DFT results

Compound & Space group & Case & Functional & Remark & Result & measured \\
\hline
Ga7AlN2Sb6 & #160 & - & PBEsol & - & density of states within about 0.4 eV of the Fermi level 0.143 states/eV per atom & - \\
manganese monogermanide & #191 & opposite spins on successive (0001) layers & r2SCAN & - & density of states within about 0.4 eV of the Fermi level 0.550 states/eV per atom; largest spin moment on one atom 2.428 μB; energy relative to the ferromagnetic start 44.94 meV per Mn atom & MnGe (P213): ordered moment = 1.81 μB (for Mn, in a model of a helix of constant moment, at 1.8 K, by neutron diffraction, on a powder) \\
TaIrP & #62 & - & PBEsol & - & density of states within about 0.4 eV of the Fermi level 0.639 states/eV per atom & - \\
SbAlPAs & #8 & - & r2SCAN & - & density of states within about 0.4 eV of the Fermi level 0.161 states/eV per atom & - \\
PdCrSe4 & #10 & opposite spins on successive (100) layers & mBEEF & - & density of states within about 0.4 eV of the Fermi level 0.385 states/eV per atom; largest spin moment on one atom 3.043 μB & - \\
Zr3PO & #161 & R3 chemical order, 100% hetero-pairs & r2SCAN & - & density of states within about 0.4 eV of the Fermi level 0.493 states/eV per atom; energy relative to the R-3 order with 25% unlike pairs 36.54 meV/atom & - \\
Co2Pd5Ni5 & #12 & - & r2SCAN+rVV10 & - & density of states within about 0.4 eV of the Fermi level 0.983 states/eV per atom; spin polarisation near the Fermi level -72.50 %; largest spin moment on one atom 2.151 μB & - \\
Cd2Sn4Se5Te & #156 & - & r2SCAN & - & density of states within about 0.4 eV of the Fermi level 0.072 states/eV per atom & - \\
Nb2SSeTe2 & #156 & P3m1 chemical order, 10% hetero-pairs & HSE06 & - & density of states within about 0.4 eV of the Fermi level 0.605 states/eV per atom & - \\
La6P2SbAs3 & #8 & lattice parameters set to Y6P2SbAs3 values & PBEsol & - & density of states within about 0.4 eV of the Fermi level 0.238 states/eV per atom & - \\
CrHg3 & #139 & - & WC & not the ground state & density of states within about 0.4 eV of the Fermi level 0.484 states/eV per atom; largest spin moment on one atom 3.875 μB & - \\
C14H10N4S4 & #12 & uniaxially strained by -3.6% along [001] & r2SCAN+D3(BJ) & - & density of states within about 0.4 eV of the Fermi level 0.169 states/eV per atom; energy relative to the unstrained cell 2.898 meV/atom; uniaxial stress, positive in tension -2.776 GPa & - \\
NbNi3Ge2 & #194 & - & r2SCAN & - & density of states within about 0.4 eV of the Fermi level 0.615 states/eV per atom & - \\
BaCrF6 & #225 & magnetic configuration: parallel & r2SCAN & - & density of states within about 0.4 eV of the Fermi level 0.522 states/eV per atom; spin polarisation near the Fermi level 100 %; largest spin moment on one atom 1.670 μB & - \\
Ir2Ga5 & C2/c & -1% uniaxial strain along [010] & HSE06 & - & density of states within about 0.4 eV of the Fermi level 0.134 states/eV per atom; energy relative to the unstrained cell 1.002 meV/atom; uniaxial stress, positive in tension -1.960 GPa & - \\
Pb4Si3 & #160 & - & LDA & - & density of states within about 0.4 eV of the Fermi level 0.308 states/eV per atom & - \\
Ta2TiSi3C6 & #156 & - & HSEsol & doubtful: the average over energy may be far from the value at the Fermi level itself, and can even change the other way & density of states within about 0.4 eV of the Fermi level 0.254 states/eV per atom & - \\
ZrNbW4Cr2N4 & I4mm & +2.4% uniaxial strain along [001] & OFR2 & - & density of states within about 0.4 eV of the Fermi level 0.379 states/eV per atom & - \\
Lu3IrCo2 & P-3m1 & - & r2SCAN & - & density of states within about 0.4 eV of the Fermi level 0.428 states/eV per atom; spin polarisation near the Fermi level -3.61 %; largest spin moment on one atom 1.271 μB & - \\
LaY5As6 & #12 & - & PBEsol & - & density of states within about 0.4 eV of the Fermi level 0.140 states/eV per atom & - \\
Sc2Hf2Pd9Pt3 & #139 & - & WC & - & density of states within about 0.4 eV of the Fermi level 0.482 states/eV per atom & - \\
Nb3SnS5Se3 & #156 & - & HSE06 & - & density of states within about 0.4 eV of the Fermi level 0.386 states/eV per atom & - \\
Y4Si5Ge3 & C2 & on the lattice of Y4Sn3Si5 & PBEsol & - & density of states within about 0.4 eV of the Fermi level 0.425 states/eV per atom & - \\
4H(b)-tantalum diselenide & - & -2.4% [11-20] uniaxial strain, lateral dimensions fixed & MS0 & - & density of states within about 0.4 eV of the Fermi level 0.517 states/eV per atom & - \\
LaWO4 & C2/c & - & PBEsol & - & density of states within about 0.4 eV of the Fermi level 0.442 states/eV per atom & - \\
In5GaN3As3 & P3m1 & at 20 GPa & PBEsol & - & density of states within about 0.4 eV of the Fermi level 0.272 states/eV per atom & - \\
Au9In4 & #215 & biaxially strained by +1.5% in the (001) plane & r2SCAN+SOC & - & density of states within about 0.4 eV of the Fermi level 0.229 states/eV per atom & - \\
PbTa5Ge6 & #65 & - & OFR2 & - & density of states within about 0.4 eV of the Fermi level 0.543 states/eV per atom & - \\
Y4CoIrPd & #10 & - & PBEsol & - & density of states within about 0.4 eV of the Fermi level 0.581 states/eV per atom; shear modulus (Hill average) 35.64 GPa; Young's modulus (Hill average) 94.70 GPa; Poisson's ratio (Hill average) 0.329; longitudinal speed of sound in a polycrystal 4.223 km/s; transverse speed of sound in a polycrystal 2.134 km/s & - \\
In5Ga3Bi8 & C2/m & - & OFR2 & - & density of states within about 0.4 eV of the Fermi level 0.612 states/eV per atom & - \\
C10H6Br2AgCl4N2 & #2 & 1 GPa & MS1 & doubtful: the average over energy may be far from the value at the Fermi level itself, and can even change the other way & density of states within about 0.4 eV of the Fermi level 0.113 states/eV per atom & - \\
FeCoB2 & P1 & - & r2SCAN & doubtful & density of states within about 0.4 eV of the Fermi level 0.500 states/eV per atom; spin polarisation near the Fermi level -24.14 %; largest spin moment on one atom 1.248 μB & - \\